First-principles data

crystal; space group; experiment; theory; remark; Debye average elastic wave velocity (vm) [km/s]; maximum sound velocity over all directions [km/s]; minimum sound velocity over all directions [km/s]; characteristic acoustic impedance of the polycrystalline material [MRayl]; amorphous limit of the lattice thermal conductivity at 300 K from the Cahill model [W m-1 K-1]
CuInTe2; I-42d; mean speed of sound = 2.072 km/s (polycrystal, 295 K, Debye average of ultrasonic pulse-echo speeds); r2SCAN+rVV10; -; 2.10; 3.91; 1.48; 22.1; 0.42
SnGe2O6; C2/c; -; r2SCAN; -; 3.51; 5.76; 2.82; 26.9; 1.02
monoclinic Hf2CuAs; P21/m, monoclinic; -; r2SCAN; metallic, and in good metals electrons carry most of the heat; 3.00; 5.17; 2.24; 56.6; 0.78